formula & symmetry & case & method & remark & result & measured \\
\hline
platinum palladium silicide (PtPdSi) & #216 & ε_[001] = +3%, uniaxial & PBE & - & atomic volume 15.7 Å³/atom & - \\
Al$_{2}$In$_{2}$P$_{3}$As & #6 & - & PBEsol & - & density 3.998 g cm⁻³; mean distance to the closest neighbouring atom 2.433 Å; unit-cell edge length a 6.999 Å; cell length b 4.044 Å; c-axis length 7.021 Å; interaxial angle β in the conventional cell 109.4 degrees & - \\
niobium ruthenium oxide (NbRu$_{3}$O$_{8}$) & #65 & - & MACE-MPA-0 (machine-learned potential) & - & atomic volume 11.2 Å³/atom & - \\
Hf4NbN5 & I4/mmm & -1.2% biaxial strain in the (100) plane & PBE & doubtful & mean density of states in a window of roughly ±0.2 eV centred on E$_{F}$ 0.336 states/eV per atom & - \\
SnSi$_{4}$C$_{3}$Ge$_{2}$ & #160 & under an applied pressure of 1.5 GPa & PBEsol & - & unit-cell edge length a 3.442 Å; c-axis length 43.93 Å; density 4.558 g cm⁻³; mean distance to the closest neighbouring atom 2.003 Å; shortest Sn–neighbor distance in the first coordination shell 2.137 Å; maximum first-shell bond length around tin 2.137 Å & - \\
MgZnO2 & P4/mmm & +1% biaxial strain in the (001) plane & PET-OMAD-S (machine-learned potential) & - & atomic volume 9.7 Å³/atom & - \\
intermetallic TiTaNb$_{2}$Rh$_{4}$ & #38 & - & revPBE & - & mean density of states in a window of roughly ±0.2 eV centred on E$_{F}$ 0.475 states/eV per atom & - \\
Na3SbO4 & P-43n & -1% biaxial strain in the (111) plane & PW91 & - & calculated direct band gap 2.173 eV & - \\
chromium molybdenum nitride (CrMo$_{2}$N$_{3}$) & #164 & - & LDA & - & mean density of states in a window of roughly ±0.4 eV centred on E$_{F}$ 0.586 states/eV per atom & - \\
chromium titanium vanadium carbide (Cr$_{4}$TiVC$_{4}$) & #12 & - & PET-OMat-S (machine-learned potential) & - & atomic volume 9.8 Å³/atom & - \\
ordered Ge$_{0.75}$Si$_{0.25}$O$_{2}$ & #10 & ε_[001] = +1.6%, uniaxial & PET-OMat-S (machine-learned potential) & - & atomic volume 9.4 Å³/atom & - \\
gallium aluminum arsenide (GaAl$_{2}$As$_{3}$) & #164 & - & PET-OMat-S (machine-learned potential) & - & C44 38.26 GPa; VRH Poisson's ratio 0.322; longitudinal sound velocity v$_{l}$ (polycrystalline) 4.731 km s⁻¹; shear sound speed (polycrystalline) 2.423 km s⁻¹; elastic-constant Debye temperature T$_{D}$ 302.8 K & - \\
Cs$_{2}$AgSbI$_{6}$ (cesium silver antimony iodide) & #123 & - & r2SCAN & - & density 4.735 g cm⁻³; mean distance to the closest neighbouring atom 3.199 Å; unit-cell edge length a 5.979 Å; c-axis length 12.33 Å; average of the 6 shortest interatomic distances from the Sb site 2.995 Å & - \\
cesium lithium tantalum oxide (CsLiTa$_{2}$O$_{6}$) & #123 & fixed RbLiTa$_{2}$O$_{6}$ cell & PBE & - & calculated direct band gap 2.215 eV & - \\
TiNbAl6 & C2/m & - & PBE & - & mean density of states in a window of roughly ±0.2 eV centred on E$_{F}$ 0.322 states/eV per atom & - \\
2H-molybdenum ditelluride & - & ε_[1-100] = +2.4%, uniaxial & r2SCAN+rVV10 & without LO-TO splitting & maximum zone-center phonon frequency (no LO-TO splitting) 292 cm-1 & unstrained MoTe2 (P63/mmc): highest zone-centre phonon 290 cm⁻¹ (micro-Raman) \\
beta-yttrium disilicate & #12 & ε_[001] = +0.5%, uniaxial & PBE & - & unit-cell edge length a 6.911 Å; cell length b 9.045 Å; c-axis length 4.805 Å; density 3.911 g cm⁻³; mean distance to the closest neighbouring atom 1.756 Å; shortest Si–neighbor distance in the first coordination shell 1.639 Å & Y2Si2O7 (C2/m): a = 6.9, b = 8.98, c = 4.72 Å (on the paper's own axes); unstrained Y2Si2O7 (β, C2/m): density 4.02 g/cm³ (theoretical (X-ray) density) \\
γ-copper(I) bromide & #216 & biaxial ε$_{∥}$ = +1%, (001) plane & rev-vdW-DF2 & without LO-TO splitting & maximum zone-center phonon frequency (no LO-TO splitting) 130 cm-1 & unstrained CuBr (F-43m): highest zone-centre phonon 135 cm⁻¹ (77 K, inelastic neutron scattering) \\
intermetallic Ca$_{3}$Ni$_{8}$Al$_{4}$ & #186 & - & PBE & - & net magnetization 0.00 μB/atom & - \\
InGaAl2N4 & P-42m & - & rev-vdW-DF2 & - & calculated direct band gap 1.743 eV & - \\
intermetallic Mn$_{3}$Co$_{3}$Pt$_{2}$ & #99 & biaxial ε$_{∥}$ = +1%, (001) plane & PBEsol & not the ground state & mean density of states in a window of roughly ±0.2 eV centred on E$_{F}$ 0.986 states/eV per atom; spin polarization ratio near the Fermi energy -35.46 %; maximum local spin moment 3.470 μ_B & - \\
VTe$_{2}$ (vanadium ditelluride) & - & freestanding sheet, biaxially strained in plane by +2% & HSE06 & - & calculated band gap 0.00 eV & - \\
Ba$_{2}$FeTaO$_{6}$ (barium iron tantalate) & #123 & - & r2SCAN & doubtful: it includes the strain energy of another functional's geometry & formation enthalpy -2.91 eV/atom & - \\
RuPtCu2Al8 & C222 & -0.75% biaxial strain in the (001) plane & TPSS & - & mean density of states in a window of roughly ±0.4 eV centred on E$_{F}$ 0.418 states/eV per atom & - \\
HFeSe2 & Pnnm & +1.5% biaxial strain in the (100) plane & LDA & - & atomic volume 13.5 Å³/atom & - \\
intermetallic TaMo & #65 & - & LDA & - & formation enthalpy -0.11 eV/atom & - \\
Al$_{2}$Ga$_{4}$P$_{5}$Sb & #8 & biaxial ε$_{∥}$ = +1.6%, (010) plane & MACE-MPA-0 (machine-learned potential) & - & strain energy 5.266 meV per atom; half-trace of the in-plane stress tensor (compression negative) 2.349 GPa & - \\
Co2FeAl & Fm-3m & on the lattice of Co2FeSi & PBE & - & net magnetization 1.24 μB/atom & unstrained Co2FeAl (Fm-3m): saturation moment per atom 1.317 μB \\
BaSrTi$_{2}$O$_{6}$ (BST50) & #225 & biaxial ε$_{∥}$ = -0.75%, (001) plane & PBE & - & strain energy 1.673 meV per atom; half-trace of the in-plane stress tensor (compression negative) -2.564 GPa & - \\
calcium antimonide (Ca$_{2}$Sb) & #139 & - & PET-OMAD-S (machine-learned potential) & - & bulk modulus K 36 GPa & - \\
Mn6InSb & P-6m2 & spins ferromagnetic & PBE & - & unit-cell edge length a 5.447 Å; c-axis length 4.309 Å; density 8.491 g cm⁻³; mean distance to the closest neighbouring atom 2.533 Å & - \\
cobalt nickel silicide (Co$_{3}$Ni$_{2}$Si$_{10}$) & #139 & - & SCAN & doubtful: it includes the strain energy of another functional's geometry & formation enthalpy -0.44 eV/atom & - \\